DFT results

1. NiAs-type ScTe, -1% (11-20) biaxial strain: MACE-MPA-0 (machine-learned potential) lowest optical phonon at the zone centre (negative if imaginary) 113.6 cm⁻¹
2. rock salt GaN, -1% [001] uniaxial strain: PBEsol lowest optical phonon at the zone centre (negative if imaginary) 219.2 cm⁻¹, mean lattice thermal conductivity at 300 K 9.591 W/(m K), lattice thermal conductivity across the c axis at 300 K 9.350 W/(m K), lattice thermal conductivity along the c axis at 300 K 10.07 W/(m K), mean lattice thermal conductivity at 300 K with a single isotope of each element 9.646 W/(m K); vs expt.: GaN (P63mc): thermal conductivity 2 W/(cm K) (single crystal, 1e+18 carriers per cm³, in the basal plane, 298 K, n-type, laser flash); unstrained GaN (P63mc): thermal conductivity 2.4 W/(cm K), thermal conductivity 200 W/(m K) (along c)
3. trigonal Pb2 Se3 Zn1 [P-3m1, #164]: HSE06 lowest optical phonon at the zone centre (negative if imaginary) -42.79 cm⁻¹
4. cubic Nb1 Pt1 Ti2 [Fm-3m, #225]: PBEsol lowest optical phonon at the zone centre (negative if imaginary) 168.1 cm⁻¹, electron-phonon coupling constant λ 0.454, electrons' mean free path at 300 K 3.989 nm
5. monoclinic Ca1 Nb2 O6 [C2/m, #12], (001)-plane biaxial strain: +1%, cell clamped out of plane: r2SCAN lowest optical phonon at the zone centre (negative if imaginary) 136.9 cm⁻¹, mean electronic relative permittivity 3.935, long-wavelength refractive index (mean over directions) 1.984; vs expt.: unstrained Ca1 Nb2 O6 (Pbcn): refractive index 2.1 (along b, immersion in S-Se melts)
6. tetragonal Be1 O1 [P42/mnm, #136], +2.4% (100) biaxial strain: r2SCAN lowest optical phonon at the zone centre (negative if imaginary) 198.4 cm⁻¹, mean lattice thermal conductivity at 300 K 146.5 W/(m K), lattice thermal conductivity across the c axis at 300 K 116.2 W/(m K), lattice thermal conductivity along the c axis at 300 K 207.1 W/(m K), mean lattice thermal conductivity at 300 K with a single isotope of each element 147.6 W/(m K); vs expt.: unstrained Be1 O1 (P63mc): thermal conductivity 250 W/(m K) (substrate); unstrained Be1 O1 (beryllia, P63mc): thermal conductivity 260 W/(m K) (298 K); unstrained Be1 O1 (bromellite, P63mc): thermal conductivity 370 W/(m K) (in the basal plane)
7. NiSi [P4/nmm], on the lattice of PdSi: LDA lowest optical phonon at the zone centre (negative if imaginary) 119.2 cm⁻¹
8. hexagonal Mg1 Ti5 [P-6m2, #187], pressure: 10 GPa: r2SCAN lowest optical phonon at the zone centre (negative if imaginary) 44.82 cm⁻¹
9. trigonal Ba3 Hf1 O9 Pb1 Sn1 [P3m1, #156], same cell size and shape as Ba3HfTiSnO9: PBEsol lowest optical phonon at the zone centre (negative if imaginary) -28.39 cm⁻¹, mean electronic relative permittivity 4.897, long-wavelength refractive index (mean over directions) 2.213, birefringence (extraordinary less ordinary index) -0.005
10. trigonal Al1 Ga1 In2 P4 [P3m1, #156], pressure: 2 GPa: PBEsol+SOC lowest optical phonon at the zone centre (negative if imaginary) 43.86 cm⁻¹
11. orthorhombic Ni5 Zr1 [Cmmm, #65], uniaxially strained by +1.6% along [010], zero transverse strain: r2SCAN lowest optical phonon at the zone centre (negative if imaginary) 132.0 cm⁻¹
12. rhombohedral S1 Si1 Te1 [R-3m, #166], -0.75% (0001) biaxial strain: rVV10 lowest optical phonon at the zone centre (negative if imaginary) 22.85 cm⁻¹
13. cubic Al1 Ir1 Rh1 Zn1 [F-43m, #216], -2.4% (110) biaxial strain: PBEsol lowest optical phonon at the zone centre (negative if imaginary) 174.3 cm⁻¹
14. Ba2TiOS3 [Immm], on the lattice of Ba2HfOS3: r2SCAN lowest optical phonon at the zone centre (negative if imaginary) -515.0 cm⁻¹
15. half-Heusler ScPdSb: PET-OMat-S (machine-learned potential) lowest optical phonon at the zone centre (negative if imaginary) 160.5 cm⁻¹
16. orthorhombic Li1 Mg1 O4 V1 [Cmcm, #63]: PBEsol lowest optical phonon at the zone centre (negative if imaginary) 115.5 cm⁻¹, mean lattice thermal conductivity at 300 K 8.181 W/(m K), mean lattice thermal conductivity at 300 K with a single isotope of each element 8.230 W/(m K)